Q: What does rev-vdW-DF2 give for As2SO2 (C2)?
A: The orientationally averaged effective hole mass (harmonic average) is 0.927 m0.

Q: What does DFT-LDA give for In3Ga4AlP8 (#6) (+4.5% shear deformation between [100] and [010])?
A: The orientationally averaged effective hole mass (harmonic average) is 0.186 m0.

Q: What does DFT-LDA give for C7H7ClN2O (#2) (remark: doubtful)?
A: The orientationally averaged effective hole mass (harmonic average) is 4.393 m0.

Q: What does HLE17 give for MgHgZnTe3 (#44)?
A: The orientationally averaged effective hole mass (harmonic average) is 0.312 m0.

Q: What does rev-vdW-DF2 give for ScTeCl (#59) (remark: doubtful)?
A: The orientationally averaged effective hole mass (harmonic average) is 0.309 m0.

Q: What does rev-vdW-DF2 give for SeS (P1) (at 1.5 GPa) (remark: doubtful: it relaxed to a cell whose proportions differ from the given one's by over 8%)?
A: The orientationally averaged effective hole mass (harmonic average) is 0.340 m0.

Task: estimate the PBEsol+SOC result for UZn2P2O10 (#12).
Answer: orientationally averaged effective hole mass (harmonic average) 2.422 m0

Q: What does HLE17 give for C7H8O2Te (P-1) (remark: doubtful)?
A: The orientationally averaged effective hole mass (harmonic average) is 2.769 m0.

Task: estimate the DFT-LDA result for Mg2RuH6 (#225) (uniaxial strain ∥ [111]: +2%) (remark: doubtful).
Answer: orientationally averaged effective hole mass (harmonic average) 8.663 m0

Q: What does DFT (PBEsol) give for Cs2SnF2I4 (#139) (remark: doubtful)?
A: The orientationally averaged effective hole mass (harmonic average) is 0.832 m0.

Experiment gives WSe2 (monolayer, P63/mmc) a hole mass of 0.45 m_e (monolayer, temperature dependence of Shubnikov-de Haas oscillation amplitude).
Q: What does r2SCAN meta-GGA give for 2H-tungsten(IV) selenide (#194)?
A: The orientationally averaged effective hole mass (harmonic average) is 0.842 m0 and the median optical transition energy is 4.320 eV.

Task: estimate the M11-L result for B5PAs2Sb2 (I-4m2).
Answer: orientationally averaged effective hole mass (harmonic average) 0.237 m0

Q: What does AK13 give for GaAl4P2As3 (#160) (+5.4% shear deformation between [11-20] and [0001])?
A: The orientationally averaged effective hole mass (harmonic average) is 0.344 m0.

Task: estimate the DFT (PBEsol) result for Ag2ZnBr4 (#39) (lattice fixed to that of Ag2ZnCl4) (remark: doubtful).
Answer: orientationally averaged effective hole mass (harmonic average) 0.967 m0

Task: estimate the DFT (PBEsol) result for orthorhombic BeSiN2 (Pna21) (-0.75% biaxial strain in the (001) plane).
Answer: orientationally averaged effective hole mass (harmonic average) 1.023 m0, strain energy 1.812 meV/atom and half-trace of the in-plane stress tensor (compression negative) -4.503 GPa

Task: estimate the DFT (PBEsol) result for Zr3Pt2NiGe3 (#156) (under biaxial strain of -1% in the (11-20) plane).
Answer: orientationally averaged effective hole mass (harmonic average) 0.524 m0, strain energy 3.140 meV/atom and half-trace of the in-plane stress tensor (compression negative) -2.788 GPa

Q: What does r2SCAN meta-GGA give for cadmium zirconate (#62) (remark: doubtful)?
A: The orientationally averaged effective hole mass (harmonic average) is 4.571 m0.

Task: estimate the TASK result for B2NP (#51).
Answer: orientationally averaged effective hole mass (harmonic average) 0.719 m0

Task: estimate the HLE16 result for monoclinic Ba2BiTaO6 (under biaxial strain of -1.5% in the (010) plane).
Answer: orientationally averaged effective hole mass (harmonic average) 0.445 m0

Task: estimate the AK13 result for InGa5BP7 (#160) (remark: doubtful: the gap is so narrow that the bands may be inverted).
Answer: orientationally averaged effective hole mass (harmonic average) 0.452 m0

Task: estimate the DFT-LDA result for HfSiC2 (#186).
Answer: orientationally averaged effective hole mass (harmonic average) 1.044 m0

Task: estimate the r²SCAN+rVV10 result for RbKSrCr2O8 (#160) (biaxially strained by +4.5% in the (0001) plane, cell otherwise fixed) (remark: doubtful).
Answer: orientationally averaged effective hole mass (harmonic average) 3.332 m0

Task: estimate the DFT (PBEsol) result for Ca3In2O6 (#139).
Answer: orientationally averaged effective hole mass (harmonic average) 0.921 m0

Q: What does mTASK give for thortveitite-type magnesium diarsenate (#12)?
A: The orientationally averaged effective hole mass (harmonic average) is 1.538 m0 and the median optical transition energy is 13.20 eV.

Task: estimate the r2SCAN meta-GGA result for TiPtO4 (#71).
Answer: orientationally averaged effective hole mass (harmonic average) 1.315 m0

Task: estimate the TASK result for La3Au3Bi2AsH3 (#146).
Answer: orientationally averaged effective hole mass (harmonic average) 0.190 m0

Task: estimate the PBEsol+D3(BJ) result for Al4P3Bi (#121) (remark: doubtful).
Answer: orientationally averaged effective hole mass (harmonic average) 0.276 m0

Task: estimate the optB86b-vdW result for krypton (#225) (under 4.5 GPa) (remark: doubtful).
Answer: orientationally averaged effective hole mass (harmonic average) 1.075 m0

Task: estimate the TASK result for ordered Cd0.4Hg0.6Te (#119).
Answer: orientationally averaged effective hole mass (harmonic average) 0.108 m0

Q: What does DFT-LDA give for HgB2C8N8 (P-3m1) (at 0.5 GPa) (remark: doubtful)?
A: The orientationally averaged effective hole mass (harmonic average) is 5.146 m0.

Q: What does rVV10 give for C24H16S2 (#14) (under 2 GPa)?
A: The orientationally averaged effective hole mass (harmonic average) is 1.821 m0.

Task: estimate the r2SCAN meta-GGA result for CsMg2Cd2As3 (#47).
Answer: orientationally averaged effective hole mass (harmonic average) 0.343 m0